crystal; symmetry; functional; result; expt.
ScTi2Mn; #123; DFT-r2SCAN; net magnetization 0.1 μB/atom; -
Cu2SiO4; #132; r2SCAN+U; "modulus of rigidity 37 GPa; modulus of elasticity 100 GPa"; -
LiCaP; #129; DFT-r2SCAN; net magnetization 0.0 μB/atom; -
Sr2Y2Se5; #62; r2SCAN+rVV10; computed minimum direct band gap 1.61 eV; -
YZrO2N; #33; DFT-HSE06; "computed minimum direct band gap 4.31 eV; computed E_gap with SO coupling 4.23 eV"; -
Sn4Sb3; R-3m; r2SCAN+rVV10; net magnetization 0.0 μB/atom; -
CsRbKAuPb3Sn; #7; DFT-r2SCAN; volume per atom 41 Å3/atom; -
Ca3Ru4Ge4; I-43m; r2SCAN+DMFT at 600 K with a fixed double counting; share of the density of states projected onto magnetic ions at the poorer gap edge in dynamical mean-field theory (0 if there is no gap or a wide band sets it) 0.00 %; -
Li3B4O6N; #9; DFT-HSE06; computed minimum direct band gap 9.50 eV; -
TiO(NO3)2; #11; r2SCAN+rVV10; volume per atom 12 Å3/atom; -
BaZn3O4; Pnma; DFT-r2SCAN; volume per atom 14 Å3/atom; -
ScTi3O6; #1; r2SCAN+U; volume per atom 11 Å3/atom; -
Ca3V2O7; #36; r2SCAN+U; "mass density 4.03 g/cm3; energy relative to competing phases 13 meV per atom"; -
alpha-Sr2CrO4; -; r2SCANh; "computed minimum direct band gap 1.56 eV; mass density 5.34 g/cm3; energy relative to competing phases 13 meV per atom"; Sr2CrO4 (I4/mmm): band gap 0.3 eV (film, in-plane optical conductivity)
ScIn4N5; #26; DFT-r2SCAN; "mass density 6.22 g/cm3; energy relative to competing phases 57 meV per atom; cohesive energy of the solid 4.22 eV per atom"; -
Al2NbO5; #194; DFT-r2SCAN; net magnetization 0.0 μB/atom; -